First-principles data

Compound, Symmetry, System, Method, Formation energy from the elements [eV atom⁻¹], expt.
TlSr₂PoO₆, P1̄, -, r2SCAN, -1.85, -
Li₅Cu₉S₉, P3m1, -, PBEsol, -0.57, -
La₂BiO₃Br₃, P2₁/m, -, r2SCAN, -2.62, -
NaLiBa2H6, R-3m, -, r2SCAN, -0.53, -
CoAsO₄, Imma, spin-unpolarized, r2SCAN+U, -1.15, -
ThPtSn, F4̄3m, -, r2SCAN, -1.18, -
Ca2FeAlO5, Ima2, -, r2SCAN, -2.86, formation enthalpy -5070 kJ/mol for Ca4Al2Fe2O10 (298 K)
Pd₉In, C2, -, PBE, -0.16, "Pd0.9In0.1 (alloy, Fm-3m): formation enthalpy -22.61 kJ/mol (320 K, liquid-tin solution calorimetry)"
Pa2Ru5B4, Fmmm, -, r2SCAN, -0.55, -
CoRh₂Pt₂, I4/mmm, -, r2SCAN, -0.07, -
TiMnNi₂Ga₂, P6₃/mmc, -, r2SCAN, -0.45, -
K₂(BH₄)H, R3m, -, PBE, -0.33, -
NaSrBi, P6̄2m, -, r2SCAN+rVV10, -0.93, -
YMgFe₂Co₂, Imm2, -, r2SCAN, -0.04, -
defect chalcopyrite ZnIn₂Te₄, -, -, HSE06, -0.51, -
Cs2VF7, P4/nmm, -, r2SCAN+U, -2.89, -
LiLaMgIrO₆, R3, -, r2SCAN, -2.17, -
URhPtGaGe, P4/nmm, -, r2SCAN, -0.81, -
V₃Fe₂Ge₃B, P6₃/mcm, -, PBEsol, -0.39, -
BaMg(SO₄)₂, P3̄, -, r2SCAN, -2.29, -
Cs₂KZrF₆, I4/mmm, -, r2SCAN, -3.31, -
MgZr2In5, I4/mmm, -, r2SCAN, -0.33, -
TiCoBi, F4̄3m, -, r2SCAN+rVV10, -0.29, -
TiMnSnSb, P3m1, -, r2SCAN+rVV10, -0.25, -
CoScF₆, C2, -, r2SCAN+U, -3.19, -
CaSn(BO3)2, P-31c, -, r2SCAN, -2.63, -
SrCa2Br6, C2/m, -, PBE, -2.09, -
MnNb3N4, Pm-3m, -, r2SCAN, -1.00, -
CrNb₂O₆, Cmc2₁, -, r2SCAN+U, -2.75, -
LiCuGa₂O₄, Pc, -, r2SCANh, -1.80, -
ordered Rb₀.₇₅K₀.₂₅Br, Pm3̄m, -, r2SCAN, -1.98, -
LaMnSbO, P4/nmm, -, r2SCAN+rVV10, -2.04, -